Computed values

- rhombohedral GaF₃ (space group #167): PET-MAD-S 1.6 (machine-learned potential) volume 11.4 Å³ per atom [measured: volume = 11.77 Å³/atom (293 K, diffraction)]